Computed values

HSE06 predicts that Ti$_{5}$Zn$_{2}$Al (I4/mmm, #139) has a calculated band gap of 0.00 eV. HSE06 predicts that BeHgZn3Se5 (Imm2) has a calculated band gap of 1.88 eV. PBEsol+DMFT predicts that Ni$_{9}$ZnSb$_{2}$ (I4/mmm, #139) (I4/mmm order with 56% unlike pairs) has a calculated band gap of 0.00 eV. HSE06 gives Sr$_{2}$Ca$_{2}$Sb$_{2}$S (I4/mmm, #139) (+4.5% shear strain between [001] and [110]) a calculated band gap of 1.36 eV. Experimentally, unstrained BaTiSe3 (P31c) has a band gap of 0.2 eV (lowest absorption edge in polarised infrared transmission). GW (G0W0@PBEsol) gives BaTiSe3 (P3m1) (+1.5% shear strain between [0001] and [11-20]) a calculated band gap of 1.14 eV. DSH predicts that ZrGeO$_{4}$ (P4/nbm, #125) (-1% biaxial strain in the (001) plane) has a calculated band gap of 6.60 eV. HSEsol+SOC gives La$_{3}$Cd$_{2}$Sn$_{4}$ (C2/m, #12) a calculated band gap of 0.00 eV. As measured, unstrained SrTaNO2 (tetragonal perovskite, I4/mcm) has a band gap of 2.1 eV (powder, diffuse reflectance). HSE06 predicts that SrTaNO$_{2}$ (Pmc2$_{1}$, #26) (-1% uniaxial strain along [010]) has a calculated band gap of 2.27 eV. HSEsol gives Si$_{6}$C$_{5}$Sn (P3m1, #156) a calculated band gap of 0.00 eV. HLE17 predicts that Hf$_{2}$Ir$_{2}$Co$_{2}$InGa (I$\bar{4}$, #82) has a calculated band gap of 0.00 eV. HSE06 predicts that Ti$_{2}$MoTe$_{6}$ (P$\bar{6}$m2, #187) has a calculated band gap of 0.23 eV. vdW-DF-cx gives Hf2IrGe2 (P4/mbm) a calculated band gap of 0.00 eV.